Computed values

## MgCd6ZnSe8 [P-42m, no. 111], S replacing Se (next to 3 Cd and 1 Mg), 1 in 16
HSE06 results
ΔE_sub: -0.08 eV

## Co5Cu [Pmn21]
PET-OMat-S (machine-learned potential) results
bulk modulus: 179 GPa

## Nb6MoRu (100) surface [I4/mmm, no. 139], 6.8 Å film
HSE06 results
remark: doubtful: it includes the strain energy of another functional's geometry
surface energy per unit area: 2.76 J/m^2

## Ga3AlP2Sb2 (11-20) surface [P3m1, no. 156], 8.2 Å film
PBEsol results
calculated electronic band gap: 1.13 eV

## GeSi7 [P1, no. 1], neutral Si monovacancy (site 1 of 14), 32-atom cell, Si-rich
PBEsol results
remark: doubtful
E_form: 3.30 eV

## V2AlC MAX phase
r2SCAN results
density of states within about 0.4 eV of the Fermi energy: 0.522 states/eV per atom

## Y6C3Br4Cl2 [P-1, no. 2]
PET-MAD-S 1.6+D3(BJ) (machine-learned potential) results
formation energy: -1.77 eV atom⁻¹

## CaLaAuCu [F-43m, no. 216], Y replacing Ca, 1 in 8
PET-OMat-S (machine-learned potential) results
ΔE_sub: -0.05 eV

## Co2PtPd [P4/nmm], (100) surface, 6.6 Å film
HSE06 results
work function Φ: 4.52 eV

## NiCu2Si [I-4m2]
r2SCAN results
formation energy: -0.18 eV atom⁻¹

## VMoIr10 [Imm2, no. 44]
SCAN+rVV10 results
density of states within about 0.4 eV of the Fermi energy: 0.783 states/eV per atom

## W3Se2Te4 [P-6m2], I substituting for Se, 1 in 8
HSE06 results
remark: doubtful
total spin moment ms of the cell: 0.500 μ_B
maximum site-projected spin moment: 0.192 μ_B

## Ba2Pd3In [R-3m, no. 166]
LDA results
density of states within about 0.4 eV of the Fermi energy: 0.597 states/eV per atom

## Hg2ZnS2Se [Cm, no. 8], P replacing S (site 4 of 4), 1 in 12
HSE06 results
remark: doubtful: it includes the strain energy of another functional's geometry
ΔE_sub: 2.15 eV

## Mg2YIn3 [Cmmm, no. 65]
r2SCAN results
calculated electronic band gap: 0.00 eV

## BaSrAg2Te2F2 [P4mm, no. 99]
TPSSh results
calculated largest gap near EF: 2.091 eV
calculated gap between the highest occupied and lowest unoccupied levels: 2.091 eV

## GdPdSb [P63mc]
BEEF-vdW results
remark: doubtful: it includes the strain energy of another functional's geometry
formation energy: -1.02 eV atom⁻¹

## PtPd9Bi2 [P4/mmm, no. 123]
SCAN+rVV10 results
density of states within about 0.4 eV of the Fermi energy: 0.966 states/eV per atom

## Rb2K2RhO4 [C2/m]
HSE06 results
calculated largest gap near EF: 2.500 eV
calculated gap between the highest occupied and lowest unoccupied levels: 2.500 eV
maximum site-projected spin moment: 1.539 μ_B

## Mg2HfGa5 [I4/mmm], (100) surface, 8.0 Å film
HSE06 results
work function Φ: 4.14 eV

## Cd2PbGeP4 [I-4]
HSE06 results
volume per atom: 24.6 Å³/atom

## SnPb3Se2Te2 [Fmm2, no. 42]
SCAN+rVV10 results
formation energy referenced to the Pmm2 phases of Pb2SeTe and Sn2SeTe: 0.188 meV/atom

## Sr2NiTaO6 [I4/m, no. 87], La replacing Sr, 1 in 8
PBEsol results
ΔE_sub: -2.18 eV

## Fe5Co2Ni5 [C2/m, no. 12]
PBEsol results
density of states within about 0.4 eV of the Fermi energy: 0.990 states/eV per atom
spin polarization near EF: -44.56 %
maximum site-projected spin moment: 2.620 μ_B

## SrMgLaIn [P4mm]
rVV10 results
calculated electronic band gap: 0.00 eV

## CePd2Ge2 [I4/mmm, no. 139]
SCAN+rVV10 results
density of states within about 0.4 eV of the Fermi energy: 0.963 states/eV per atom
spin polarization near EF: 38.68 %
maximum site-projected spin moment: 0.789 μ_B
expt.: ordered moment = 0.85 μB (ThCr2Si2-type tetragonal, powder, for Ce, 1.8 K, neutron diffraction)

## KAgSe (100) surface [P4/nmm, no. 129], 13.3 Å film
PBEsol results
electron affinity (EA): 3.02 eV

## Rb2AgBiCl6 [I4/m, no. 87], O replacing Cl (4-fold site), 1 in 18
MACE-MPA-0+D3(BJ) (machine-learned potential) results
ΔE_sub: 1.05 eV

## Pt5NiP [P4/mmm]
HSE12 results
remark: not the ground state; doubtful
density of states within about 0.4 eV of the Fermi energy: 0.496 states/eV per atom

## MnCo3 [P-6m2]
MEAM (force field) results
c44: 58.75 GPa
Hill-averaged Poisson ratio: 0.329
longitudinal wave velocity of the polycrystalline aggregate: 5.718 km s⁻¹
aggregate shear-wave velocity VS: 2.888 km s⁻¹
Debye characteristic temperature from elastic data: 430.1 K

## Ag2HgSnTe4 [I-42m]
mBEEF results
calculated gap between the highest occupied and lowest unoccupied levels: 0.000 eV

## NaLiCaBr4 [Cm, no. 8]
PBEsol results
volumetric mass density: 3.288 g cm⁻³
average distance from each atom to its closest neighbor: 2.724 Å
a-axis length: 14.62 Å
b lattice parameter: 4.202 Å
lattice parameter c: 7.034 Å
conventional-cell β: 114.5 °